| Compound | Symmetry | Case | Theory | Remark | Result | experiment |
|---|---|---|---|---|---|---|
| rhombohedral Ir₃SnPb₂ | R32 | - | HSE12s | - | density of states within about 0.4 eV of the Fermi energy 0.333 states/eV per atom; IrSn–IrPb mixing energy (P63/mmc endmembers as reference) 1.691 meV atom⁻¹ | - |
| tetragonal Pb₂TiNbO₆ | P4/mmm | - | HISS | - | computed band gap E_g 0.0 eV | - |
| PtCu2 | C2/m | - | r²SCAN+rVV10 | - | computed band gap E_g 0.0 eV | - |
| tetragonal CuScCl₄ | I-4 | - | HSE06 | - | computed min. direct gap 4.075 eV | - |
| Ta2MoC2Si | I4mm | - | rev-vdW-DF2 | doubtful: it includes the strain energy of another functional's geometry | formation energy -0.2 eV/atom | - |
| monoclinic Ba₂CdO₃ | C2/c | - | DD-RSH-CAM | - | computed min. direct gap 4.606 eV | - |
| hexagonal Hf₂TiMnAl₃ | P6mm | +2% uniaxial strain parallel to [11-20] | HSE06 | doubtful | total magnetic moment per atom 0.3 μB/atom | - |
| rock-salt TaC | - | - | PET-OMAD-S (machine-learned potential) | - | mean atomic volume 11 A^3/atom | volume = 11.04 Å³/atom (diffraction) |